DFT results

With r2SCAN meta-GGA, we obtain for Cs2PbCl2At2 in No. 139 (under an applied pressure of 3 GPa) (remark: without LO-TO splitting) a highest Γ-point phonon frequency of 187 cm⁻¹.

With optB88-vdW, we obtain for Cs2CaH2F2 in No. 139 (under an applied pressure of 1 GPa) (remark: without LO-TO splitting) a highest Γ-point phonon frequency of 1003 cm⁻¹.

With r2SCAN meta-GGA, we obtain for GaBiSSe3 in No. 1 (remark: without LO-TO splitting) a highest Γ-point phonon frequency of 356 cm⁻¹.

Calculations on MgCdSn2P2As2 in P1 (+3% uniaxial strain along [100]) with GGA-PBEsol (remark: without LO-TO splitting) yield a highest Γ-point phonon frequency of 346 cm⁻¹.

With r2SCAN meta-GGA, we obtain for Sc3GaAlN5 in No. 160 (under uniaxial strain of +3% in the [0001] direction) (remark: without LO-TO splitting) a highest Γ-point phonon frequency of 752 cm⁻¹.

With r2SCAN+D3(BJ)-ATM, we obtain for RbAgBr2 in P4/nmm (on the lattice of CsAgBr2) (remark: without LO-TO splitting) a highest Γ-point phonon frequency of 156 cm⁻¹.

Calculations on CaLiScIn in F-43m with HSE06 hybrid DFT (remark: without LO-TO splitting) yield a highest Γ-point phonon frequency of 278 cm⁻¹.

Calculations on CSi5 in Cmc21 with GGA-PBEsol (remark: without LO-TO splitting) yield a highest Γ-point phonon frequency of 685 cm⁻¹.

Calculations on Ti2Sn in No. 139 with PET-OMat-S (machine-learned potential) (remark: without LO-TO splitting) yield a highest Γ-point phonon frequency of 245 cm⁻¹.

Calculations on Sn4C5 in No. 87 with r2SCAN meta-GGA (remark: without LO-TO splitting) yield a highest Γ-point phonon frequency of 528 cm⁻¹.

With r2SCAN meta-GGA, we obtain for AgHg2TlTe4 in No. 121 (remark: without LO-TO splitting) a highest Γ-point phonon frequency of 139 cm⁻¹.

With rVV10, we obtain for CTe2 in Pa-3 (at 1.5 GPa) (remark: without LO-TO splitting) a highest Γ-point phonon frequency of 1048 cm⁻¹.

With optB86b-vdW, we obtain for C11b Ti2Pd (remark: without LO-TO splitting) a highest Γ-point phonon frequency of 312 cm⁻¹.

As measured, unstrained TiO2 (rutile, P42/mnm) has a highest zone-centre phonon of 826 cm⁻¹ (Raman). Calculations on ramsdellite TiO2 in Pnma (+2.4% biaxial strain in the (100) plane, other dimensions held) with GGA-PBEsol (remark: without LO-TO splitting) yield a highest Γ-point phonon frequency of 802 cm⁻¹.

Calculations on half-Heusler ScPtSb in No. 216 (biaxial ε∥ = -1%, (110) plane) with r2SCAN meta-GGA (remark: without LO-TO splitting) yield a highest Γ-point phonon frequency of 238 cm⁻¹.

With r2SCAN meta-GGA, we obtain for KBeP in No. 194 (remark: without LO-TO splitting) a highest Γ-point phonon frequency of 602 cm⁻¹.